Computed values

Pb₃SSe₂ [P3̄m1, no. 164], ε_biax = -1.5% in the (0001) plane by LDA (remark: doubtful: the gap is so narrow that the bands may be crossed or inverted) → calculated smallest direct gap 0.221 eV
Mg2TiSiN4 [Pmn21], +1.5% biaxial strain in the (001) plane by DD-RSH-CAM → calculated smallest direct gap 5.042 eV
C₁₁H₇AuIN [P1̄, no. 2], at 4 gigapascals by r2SCAN+D3(BJ) → calculated smallest direct gap 2.406 eV
MgZn₅Se₂Te₄ [P3m1, no. 156] by HSE06 → calculated smallest direct gap 1.664 eV, directionally averaged hole effective mass (harmonic mean) 0.355 m0
Sr₄Zr₃O₁₀ [I4/mmm, no. 139] by r2SCAN → calculated smallest direct gap 4.022 eV
Pb₄ZnS₄Se [R3m, no. 160] by HSE06 → calculated smallest direct gap 1.903 eV
InAlWO₆ [P3̄1c, no. 163], ε_biax = +2.4% in the (112̄0) plane by PBE0 → calculated smallest direct gap 4.924 eV
Sc₃InAlN₅ [R3m, no. 160], (101̄0)-plane biaxial strain: +1.5%, cell clamped out of plane by LAK → calculated smallest direct gap 2.217 eV
GeAt₂ [P6₃mc, no. 186] by HSE06 → calculated smallest direct gap 1.825 eV
Ge₄SO₇ [R3, no. 146] by PBEsol (remark: doubtful: two programs disagree under PBEsol) → calculated smallest direct gap 0.654 eV
HfSe₃ (hafnium triselenide) [P2₁/m, no. 11], +1.5% [010] uniaxial strain by rev-vdW-DF2 (remark: doubtful: the gap is so narrow that the bands may be crossed or inverted) → calculated smallest direct gap 0.518 eV
C₈H₂₂N₂O₂₀ [P1̄, no. 2], at 4.5 gigapascals by DSH → calculated smallest direct gap 7.242 eV; vs expt.: C8H22N2O20 (P-1) at ambient pressure: optical gap = 4.01 eV
NaCl-type tin telluride by M06-2X → calculated smallest direct gap 2.253 eV, median of the energy distribution of optical transitions 3.753 eV; vs expt.: band gap = 0.3 eV (0 K)
chalcopyrite silver indium telluride by HSEsol → calculated smallest direct gap 0.870 eV; vs expt.: smallest direct gap = 1.12 eV (300 K, absorption)
anti-K2NiF4-type Ca₄As₂O, ε_biax = -1.5% in the (100) plane by vdW-DF-cx → calculated smallest direct gap 1.393 eV
SrCaY₄O₈ [Amm2, no. 38], ε_biax = -2.4% in the (001) plane by HSE06 → calculated smallest direct gap 4.578 eV